1. La4BiSbO4 [P4/mmm], 1 + 1 superlattice: MACE-MPA-0 (machine-learned potential) isotropic shear modulus μ (Hill approximation) 30.09 GPa, Young's modulus (Voigt–Reuss–Hill average) 79.00 GPa, VRH Poisson's ratio 0.312, longitudinal sound velocity v$_l$ (polycrystalline) 4.030 km/s, speed of sound (shear waves, polycrystal) 2.104 km/s, Debye temperature from elastic constants 245.7 K
2. ZrNbCN [#25], 2 + 2 superlattice: PET-OMat-S (machine-learned potential) isotropic shear modulus μ (Hill approximation) 158.9 GPa, Young's modulus (Voigt–Reuss–Hill average) 392.6 GPa
3. CaMgCd$_2$Cl$_8$ [#11], 2 + 2 superlattice: SevenNet-0+D3(BJ) (machine-learned potential) isotropic shear modulus μ (Hill approximation) 10.23 GPa, Young's modulus (Voigt–Reuss–Hill average) 26.27 GPa
4. Zn3Cd3S2Se2Te2 [Pm], 1 + 1 superlattice: PET-OMat-S (machine-learned potential) isotropic shear modulus μ (Hill approximation) 20.10 GPa, Young's modulus (Voigt–Reuss–Hill average) 52.86 GPa
5. diamond-cubic Ge [Fd-3m]: Tersoff (force field) isotropic shear modulus μ (Hill approximation) 58.05 GPa, Young's modulus (Voigt–Reuss–Hill average) 138.7 GPa, second-order elastic constant C$_{11}$ 138.5 GPa, second-order elastic constant C$_{12}$ 44.42 GPa, second-order elastic constant C$_{44}$ 66.83 GPa [observed: shear modulus 55.7 GPa (isotropic average), Young's modulus 138 GPa, C11 129 GPa (diamond), C12 48.23 GPa (single crystal, 298 K), C44 67.1 GPa (single crystal, 298 K)]
6. V$_2$TaNbO$_8$ [#115], 1 + 1 superlattice: CHGNet 0.3.0 (machine-learned potential) isotropic shear modulus μ (Hill approximation) 18.67 GPa, Young's modulus (Voigt–Reuss–Hill average) 53.50 GPa, VRH Poisson's ratio 0.433
7. RbCuS$_2$ [#63]: PET-OMAD-S (machine-learned potential) isotropic shear modulus μ (Hill approximation) 5.22 GPa, Young's modulus (Voigt–Reuss–Hill average) 14.28 GPa, Γ-point frequency of the computational cell's topmost phonon branch 388.1 cm-1, VRH Poisson's ratio 0.368, longitudinal sound velocity v$_l$ (polycrystalline) 2.950 km/s, speed of sound (shear waves, polycrystal) 1.350 km/s
8. gallium antimonide: DFT (LDA) isotropic shear modulus μ (Hill approximation) 33.53 GPa, Young's modulus (Voigt–Reuss–Hill average) 84.08 GPa, second-order elastic constant C$_{11}$ 88.28 GPa, second-order elastic constant C$_{12}$ 41.21 GPa, second-order elastic constant C$_{44}$ 42.51 GPa, VRH Poisson's ratio 0.254 [observed: shear modulus 34.2 GPa (isotropic average of measured elastic constants), Young's modulus 76 GPa (cubic, 298 K), C11 90.89 GPa (zinc blende), C12 40.23 GPa (single crystal, 300 K), C44 43.3 GPa (cubic, 298 K), Poisson's ratio 0.248 (isotropic average of measured elastic constants)]
9. Zr2TaTiSi4 [Pm], 1 + 1 superlattice: PET-MAD-S 1.6 (machine-learned potential) isotropic shear modulus μ (Hill approximation) 95.27 GPa, Young's modulus (Voigt–Reuss–Hill average) 234.7 GPa, Γ-point frequency of the computational cell's topmost phonon branch 432.2 cm-1
10. Si6GeCSn4 [Pc], 2 + 2 superlattice: MACE-MPA-0 (machine-learned potential) isotropic shear modulus μ (Hill approximation) 22.45 GPa, Young's modulus (Voigt–Reuss–Hill average) 59.78 GPa, VRH Poisson's ratio 0.331, longitudinal sound velocity v$_l$ (polycrystalline) 4.450 km/s, speed of sound (shear waves, polycrystal) 2.236 km/s, Debye temperature from elastic constants 264.7 K
11. Ga$_4$PAsSb$_2$ [#8]: PET-OMat-S (machine-learned potential) isotropic shear modulus μ (Hill approximation) 32.10 GPa, Young's modulus (Voigt–Reuss–Hill average) 80.05 GPa, VRH Poisson's ratio 0.247, Vickers hardness H$_V$ from an empirical formula 4.847 GPa, longitudinal sound velocity v$_l$ (polycrystalline) 4.375 km/s, speed of sound (shear waves, polycrystal) 2.536 km/s
12. Ba$_4$BiSb [#107], 1 + 1 superlattice: PET-OMAD-S (machine-learned potential) isotropic shear modulus μ (Hill approximation) 13.93 GPa, Young's modulus (Voigt–Reuss–Hill average) 34.77 GPa, Γ-point frequency of the computational cell's topmost phonon branch 98.93 cm-1, VRH Poisson's ratio 0.248, longitudinal sound velocity v$_l$ (polycrystalline) 2.684 km/s, speed of sound (shear waves, polycrystal) 1.554 km/s
13. Mn$_6$ZnHgCN [#99], 1 + 1 superlattice: MACE-MPA-0 (machine-learned potential) isotropic shear modulus μ (Hill approximation) 76.03 GPa, Young's modulus (Voigt–Reuss–Hill average) 191.8 GPa, Γ-point frequency of the computational cell's topmost phonon branch 594.1 cm-1, VRH Poisson's ratio 0.261, longitudinal sound velocity v$_l$ (polycrystalline) 5.256 km/s, speed of sound (shear waves, polycrystal) 2.988 km/s
14. WMoSe2S2 [P3m1], 4 + 4 superlattice: r2SCAN+rVV10 isotropic shear modulus μ (Hill approximation) 38.96 GPa, Young's modulus (Voigt–Reuss–Hill average) 94.49 GPa, VRH Poisson's ratio 0.213
15. CdHgSSe [#16], 2 + 2 superlattice: Stillinger-Weber (force field) isotropic shear modulus μ (Hill approximation) 27.96 GPa, Young's modulus (Voigt–Reuss–Hill average) 72.31 GPa, VRH Poisson's ratio 0.293, longitudinal sound velocity v$_l$ (polycrystalline) 3.785 km/s, speed of sound (shear waves, polycrystal) 2.048 km/s, Debye temperature from elastic constants 228.5 K
16. Cd$_3$HgS$_2$Te$_2$ [#156]: DFT (LDA) (remark: doubtful) isotropic shear modulus μ (Hill approximation) 12.77 GPa, Young's modulus (Voigt–Reuss–Hill average) 35.42 GPa, second-order elastic constant C$_{11}$ 68.08 GPa, second-order elastic constant C$_{12}$ 48.11 GPa, second-order elastic constant C$_{13}$ 37.15 GPa, second-order elastic constant C$_{33}$ 87.13 GPa
17. SnSi$_2$ [#141]: GFN1-xTB (tight binding) isotropic shear modulus μ (Hill approximation) 31.41 GPa, Young's modulus (Voigt–Reuss–Hill average) 82.94 GPa, second-order elastic constant C$_{11}$ 123.9 GPa, second-order elastic constant C$_{12}$ 41.90 GPa, second-order elastic constant C$_{13}$ 61.82 GPa, second-order elastic constant C$_{33}$ 113.3 GPa
18. Sc$_4$AlInN$_6$ [#47], 1 + 1 superlattice: PET-OMAD-S (machine-learned potential) isotropic shear modulus μ (Hill approximation) 132.5 GPa, Young's modulus (Voigt–Reuss–Hill average) 326.1 GPa, VRH Poisson's ratio 0.231, longitudinal sound velocity v$_l$ (polycrystalline) 8.598 km/s, speed of sound (shear waves, polycrystal) 5.087 km/s, Debye temperature from elastic constants 755.2 K
19. FeCoPt2Pd2Ni2 [Pmmm], 1 + 1 superlattice: MACE-MPA-0 (machine-learned potential) isotropic shear modulus μ (Hill approximation) 84.46 GPa, Young's modulus (Voigt–Reuss–Hill average) 221.9 GPa
20. V4C2AsP [P-6m2], 1 + 1 superlattice: PET-OMAD-S (machine-learned potential) isotropic shear modulus μ (Hill approximation) 132.9 GPa, Young's modulus (Voigt–Reuss–Hill average) 329.4 GPa, Γ-point frequency of the computational cell's topmost phonon branch 660.5 cm-1, VRH Poisson's ratio 0.239, longitudinal sound velocity v$_l$ (polycrystalline) 7.901 km/s, speed of sound (shear waves, polycrystal) 4.626 km/s
21. calcium hydride [#225]: r2SCAN+D3(BJ) isotropic shear modulus μ (Hill approximation) 33.86 GPa, Young's modulus (Voigt–Reuss–Hill average) 81.47 GPa, second-order elastic constant C$_{11}$ 96.90 GPa, second-order elastic constant C$_{12}$ 20.11 GPa, second-order elastic constant C$_{44}$ 31.14 GPa, VRH Poisson's ratio 0.203
22. FeCoB$_2$ [#31]: MACE-MPA-0 (machine-learned potential) isotropic shear modulus μ (Hill approximation) 156.3 GPa, Young's modulus (Voigt–Reuss–Hill average) 390.8 GPa
23. In$_4$Ga$_2$Sb$_3$As$_3$ [#31], 2 + 2 superlattice: PET-OMat-S (machine-learned potential) isotropic shear modulus μ (Hill approximation) 23.95 GPa, Young's modulus (Voigt–Reuss–Hill average) 60.87 GPa, VRH Poisson's ratio 0.271, Vickers hardness H$_V$ from an empirical formula 3.616 GPa, longitudinal sound velocity v$_l$ (polycrystalline) 3.780 km/s, speed of sound (shear waves, polycrystal) 2.118 km/s
24. Y2PtAuZn2 [P4mm], 1 + 1 superlattice: PET-OMAD-S (machine-learned potential) isotropic shear modulus μ (Hill approximation) 25.63 GPa, Young's modulus (Voigt–Reuss–Hill average) 70.63 GPa